optB86b-vdW gives orthorhombic BCr a cell parameter a of 2.915 Å, a b of 7.815 Å and a lattice parameter c of 2.906 Å. Experiment gives it a = 2.972, b = 7.865, c = 2.93 Å (powder, X-ray diffraction, on the paper's own axes). DFT (PBE) predicts that 2H-S₂Sn (P-3m1) has a cell parameter a of 3.702 Å and a lattice parameter c of 6.976 Å. Experiment gives it a = 3.646, c = 5.88 Å (CdI2 type). rev-vdW-DF2 predicts that rock-salt EuO has a cell parameter a of 5.016 Å. When EuO (Fm-3m) is measured, a = 5.141 Å. hybrid DFT (HSE06) gives Pd2TiIn (Fm-3m) a cell parameter a of 6.406 Å. In experiments on it, a = 6.365 Å. DFT (PBEsol) gives beta-Bi₂Mo₂O₉ a cell parameter a of 11.811 Å, a b of 10.797 Å, a lattice parameter c of 16.734 Å and an angle between the a and c axes of 134.54 degrees. DFT (r2SCAN) gives skutterudite As₃Co (Im-3) a cell parameter a of 8.201 Å. When As3Co (Im-3) is measured, a = 8.206 Å (diffraction). RPBE gives TmIn3 (Pm-3m) a cell parameter a of 4.684 Å. In the lab, it shows a = 4.549 Å (diffraction). rVV10 gives C14 HfMn₂ a cell parameter a of 4.915 Å and a lattice parameter c of 8.175 Å. In the lab, it shows a = 5.007, c = 8.237 Å (MgZn2 type (C14)). rev-vdW-DF2 gives CeSn3 (Pm-3m) a cell parameter a of 4.699 Å. In experiments on it, a = 4.721 Å (powder, graphical extrapolation to 293 K, X-ray diffraction). BEEF-vdW predicts that cubic Co₂FeSi (Fm-3m) has a cell parameter a of 5.649 Å. Experimentally, it has a = 5.645 Å (powder XRD). BEEF-vdW predicts that NaCeP2Se6 (P21/c) has a cell parameter a of 12.502 Å, a b of 7.814 Å, a lattice parameter c of 11.897 Å and an angle between the a and c axes of 112.46 degrees. DFT (PBE) gives orthorhombic BaF₄Ni (Cmc2₁) a cell parameter a of 4.194 Å, a b of 14.801 Å and a lattice parameter c of 5.867 Å. Experimentally, it has a = 4.14 Å (on the paper's own axes).